[optB88-vdW] Sn5Ge2Si5 (Pm), Bi substituting for Sn (next to 1 Ge and 3 Sn), 1 in 10: density of states within about 0.4 eV of the Fermi level = 0.182 states/eV per atom
[DFT (PBEsol)] YCu3Ga2 intermetallic (#194), (10-10)-oriented surface, 10.6-Å-thick slab: density of states within about 0.2 eV of the Fermi level = 0.483 states/eV per atom
[HSE06 hybrid DFT] rubidium lithium iodide Rb3Li2I5 (#71): volume = 39.2 Å³ per atom
[DFT (PBEsol)] Ni2In3 intermetallic (#164), Mg dopant on a Ni site, 1 out of 12: substitution energy = 0.84 eV
[DFT (PBEsol)] L12 VRh3, Ta dopant on a vanadium site, 1 out of 8: density of states within about 0.4 eV of the Fermi level = 0.710 states/eV per atom
[DFT (PBEsol)] copper tin telluride Cu2SnTe3 (#44): volume = 28.0 Å³ per atom
[N12] zirconium titanium niobium nitride Zr2TiNbN4 (#187), neutral Zr-on-Nb antisite defect, 72-atom supercell: density of states within about 0.4 eV of the Fermi level = 0.384 states/eV per atom
[r2SCAN meta-GGA] scandium zirconium cobalt silicide ScZrCoSi2 (#12), (010)-oriented surface, 7.7-Å-thick slab: surface energy = 2.39 J/m²
[vdW-DF-cx] Sb4S3Te3 (#10), atomically thin sheet, layer count 2 (remark: doubtful: the cells may differ in a second way, such as a distortion that only some of them made, so their differences needn't come from the stated change): electron affinity = 4.96 eV
[HISS] MgZn5SSe5 (Cm): calculated widest gap near the Fermi level = 3.124 eV, calculated gap between filled and empty levels = 3.124 eV
[vdW-DF-cx] GeSb2S4 (#160), neutral Ge-on-S antisite defect (site 2 of 4), 28-atom supercell: calculated gap between filled and empty levels = 0.000 eV
[r2SCAN meta-GGA] Co4PtNi4 intermetallic (#139), (110)-oriented surface, 15.9-Å-thick slab: mean distance to the nearest neighbour = 2.437 Å, distance between the film's outermost nuclei = 14.27 Å, shortest distance between two atoms = 2.385 Å
[optB88-vdW] Ta8V3Mo intermetallic (#107) (remark: doubtful: it includes the strain energy of another functional's geometry): energy of formation = -0.01 eV per atom
[DFT (PBEsol)] Pb8S2Te5Se (#10): energy of formation = -0.42 eV per atom
[r2SCAN+D3(BJ)-ATM] Cs2TaClBr5 (#107), Te dopant on a Cl site, 1 out of 4: substitution energy = 1.60 eV
[vdW-DF3-opt2] silver copper sulfide Ag4CuS2 (#166), (0001)-oriented surface, 21.3-Å-thick slab: work function = 4.88 eV
[PET-OMat-S (machine-learned potential)] FeCo6Ge (P-6m2), neutral Fe-on-Co antisite (site 1 of 2), 24-atom cell, from the pure elements: defect formation energy = 0.03 eV
[r2SCAN+SOC] Y5InGa2 intermetallic (#69), Hg dopant on an In site, 1 out of 4: substitution energy = 0.10 eV
[r2SCAN meta-GGA] YPt2In (P21/m), (100) surface, 10.5 Å film: mean distance to the nearest neighbour = 2.812 Å, distance between the film's outermost nuclei = 8.709 Å, shortest distance between two atoms = 2.757 Å
[r2SCAN+rVV10] potassium lithium zirconium telluride K2Li2ZrTe4 (#5), Hf dopant on a Zr site, 1 out of 4 (remark: doubtful: it includes the strain energy of another functional's geometry): substitution energy = 0.18 eV
[r2SCAN meta-GGA] HgPbGe4Se4Te2 (Cm) (remark: doubtful: it includes the strain energy of another functional's geometry): energy of mixing from PbGe2Se2Te and HgGe2Se2Te in the P3m1 structure = 8.609 meV/atom
[r2SCAN meta-GGA] Pd3Ni intermetallic (#139), Co dopant on a Ni site, 1 out of 8: density of states within about 0.4 eV of the Fermi level = 1.134 states/eV per atom, spin polarisation near the Fermi level = -56.59 %, net spin moment of the cell = 16.16 μB, largest spin moment on one atom = 2.317 μB
[HSEsol] cadmium metastannate (CdSnO3) (#11), (010)-oriented surface, 11.4-Å-thick slab: calculated band gap = 2.23 eV [expt.: bulk CdSnO3 (Pnma): optical gap = 3.0 eV (at an unstated temperature)]
[r2SCAN meta-GGA] hafnium zirconium carbide Hf4Zr3C7 (#8), N dopant on a C site (site 4 of 7), 1 out of 21: substitution energy = -2.24 eV